Calculated properties

formula, space group, system, theory, remark, result, experiment
GeTe, -, "thin (11-20)-oriented layer, about 13 Å thick", PBE0@PBE, -, computed band gap 1.62 eV, -
CaBi2, Cmcm, -, r²SCAN, -, volume 31.3 Å³/atom, volume 30.82 Å³/atom (diffraction)
O2Si(100) surface, P21, 4.4 Å film, PBE0@PBE, -, computed band gap 8.00 eV, "bulk O2Si (quartz, P3121): band gap 9.0 eV (approximate)"
CrSi6Ta2(001) surface, C222, 19.4 Å film, r2SCAN+rVV10, doubtful, N(E) within ~0.2 eV of EF 0.477 states/eV per atom, -
rock salt ClCs(001) surface, -, 3.5 Å film, PBEsol, -, computed direct band gap 4.516 eV, bulk ClCs (Pm-3m): band gap 8.2 eV
C3Hf2N5Zr6, C2, -, PBE+rVV10L, doubtful: it includes the strain energy of another functional's geometry, mixing energy relative to HfZr3N4 and HfZr3C4 in the I4/mmm structure -52.15 meV per atom, -
N4TiZr3, P4/mmm, "neutral Ti vacancy (VTi), under +0.75% of biaxial strain in the (001) plane, 32-atom cell, from the pure elements", r2SCAN+SOC, doubtful: it includes the strain energy of another functional's geometry, energy of formation 2.13 eV, -
CNbTa(11-20) surface, P3m1, 4.7 Å film, PBE, -, average nearest-neighbor distance ⟨dNN⟩ 2.105 angstrom; vertical distance between the film's topmost and bottommost nuclei 3.001 angstrom; minimum nearest-neighbour distance 2.070 angstrom, -
O4TiV(100) surface, Cmmm, 12.8 Å film, LDA, -, net magnetic moment μ 0.16 μB/atom, -
HfSe6TiZr, R3, "2D sheet, 1 layer", RPBE, doubtful: it includes the strain energy of another functional's geometry, E_f -1.22 eV/atom, -
Mg2Sc, P63/mmc, "neutral Ar in an interstitial position (Ar_i), 24-atom cell", r²SCAN, -, N(E) within ~0.4 eV of EF 0.861 states/eV per atom, -
GeHfO4(100) surface, Cmmm, 13.1 Å film, PBE, -, E_vac − E_CBM 6.57 eV, -
In3La(111) surface, Pm-3m, 13.9 Å film, vdW-DF-C09, doubtful: it includes the strain energy of another functional's geometry, surface formation energy 0.96 J/m², -
galena (PbS), Fm-3m, -, PBEsol, -, volume 25.7 Å³/atom, "volume 25.98 Å³/atom (200 K, diffraction)"
MgNi4S8, R-3m, "Sn substituting for Ni (site 2 of 2), 1 in 8", PBE, -, energy of substitution 0.20 eV, -
FeH6Sr2, Fm-3m, -, HSE06, -, computed direct band gap 3.794 eV, -